Calculated properties

We ran PBE on rock-salt HfC [Fm-3m] (remark: without LO-TO splitting) and found that its highest optical phonon frequency at Γ is 424 cm⁻¹.
We ran PET-OMAD-S (machine-learned potential) on RuCoSi₂ [P4/mmm] (remark: without LO-TO splitting) and found that its highest optical phonon frequency at Γ is 472 cm⁻¹.
When zinc-blende AlAs [F-43m] (-1% uniaxial strain along [111]) is calculated with PBEsol (remark: without LO-TO splitting), the highest optical phonon frequency at Γ is 357 cm⁻¹. Measurements on unstrained AlAs (zinc blende, F-43m) find a highest zone-centre phonon of 363 cm⁻¹ (Raman).
We ran SevenNet-l3i5 (machine-learned potential) on breithauptite (NiSb) [P6₃/mmc] (remark: without LO-TO splitting) and found that its highest optical phonon frequency at Γ is 234 cm⁻¹.
When Ti₃AlGe [Pm-3m] is calculated with PET-MAD-S 1.6 (machine-learned potential) (remark: without LO-TO splitting), the highest optical phonon frequency at Γ is 492 cm⁻¹.
When InBSbP [P3m1] is calculated with PET-OMAD-S (machine-learned potential) (remark: without LO-TO splitting), the highest optical phonon frequency at Γ is 792 cm⁻¹.
When Ru₂RhPt [P4mm] is calculated with PBEsol (remark: without LO-TO splitting), the highest optical phonon frequency at Γ is 226 cm⁻¹.
We ran PBEsol on YGaN₂ [P3m1] (remark: without LO-TO splitting) and found that its highest optical phonon frequency at Γ is 629 cm⁻¹.